Computed values

InAsO4·H2O (P-1, #2) | r2SCAN+rVV10 | average volume per atom 10.7 Å^3/atom
yttrium gallium germanide YGaGe (P-6m2, #187) | r2SCAN meta-GGA | average volume per atom 20.5 Å^3/atom
BaLuCuS3 (Cmcm) | r2SCAN+rVV10 | average volume per atom 22.0 Å^3/atom
KNb4O5F (P4/mmm) | r2SCAN meta-GGA | average volume per atom 13.2 Å^3/atom; vs measured: volume = 13.15 Å³/atom (diffraction)
WOI3 (Immm, #71) | r2SCAN+rVV10 | average volume per atom 30.1 Å^3/atom
Li-Mg-Sn compound LiMgSn4 (P4/mmm, #123) | DFT (PBE) | average volume per atom 24.4 Å^3/atom
LaPdH3 (Pm-3m) | r2SCAN meta-GGA | average volume per atom 11.3 Å^3/atom
Sc3P (Pnma) | DFT (PBE) | average volume per atom 20.6 Å^3/atom
Ac-Pd-Sn compound AcPdSn (Pnma, #62) | r2SCAN meta-GGA | average volume per atom 26.4 Å^3/atom
ZrIn3 (I4/mmm) | r2SCAN meta-GGA | average volume per atom 22.4 Å^3/atom
BaAl2TeI6 (Cc, #9) | r2SCAN+rVV10 | average volume per atom 42.3 Å^3/atom
magnesium zirconium telluride MgZr2Te (Fm-3m, #225) | r2SCAN+rVV10 | average volume per atom 21.9 Å^3/atom
rubidium barium oxide Rb2Ba2O3 (I213, #199) | r2SCAN meta-GGA | average volume per atom 23.9 Å^3/atom
lithium manganese indium oxide Li2MnInO4 (P4/mmm, #123) | r2SCAN meta-GGA | average volume per atom 9.5 Å^3/atom
BaH2 (Pnma) | r2SCAN+rVV10 | average volume per atom 18.2 Å^3/atom; vs measured: volume = 18.54 Å³/atom (diffraction)
Mg-Pd-Sn compound MgPdSn (Pnma, #62) | r2SCAN meta-GGA | average volume per atom 20.8 Å^3/atom
nickel cobalt titanium oxide NiCoTi2O6 (R3, #146) | r2SCAN+U | average volume per atom 10.2 Å^3/atom
RbAc2CuSeS3 (Ama2), no spin | r2SCAN meta-GGA | average volume per atom 30.1 Å^3/atom
alpha-PbBiVO5 | r2SCAN meta-GGA | average volume per atom 16.1 Å^3/atom
YInTeO6 (P321, #150) | r2SCAN meta-GGA | average volume per atom 13.1 Å^3/atom
thorium scandium silicide Th2ScSi6 (P6/mmm, #191) | r2SCAN meta-GGA | average volume per atom 19.5 Å^3/atom
AuAsTe (P213, #198) | r2SCAN+rVV10 | average volume per atom 23.7 Å^3/atom
K4Nb3SbO12 (R-3m), no spin | r2SCAN meta-GGA | average volume per atom 12.7 Å^3/atom
potassium beryllium chloride K2BeCl4 (I-42m, #121) | r2SCAN+rVV10 | average volume per atom 26.3 Å^3/atom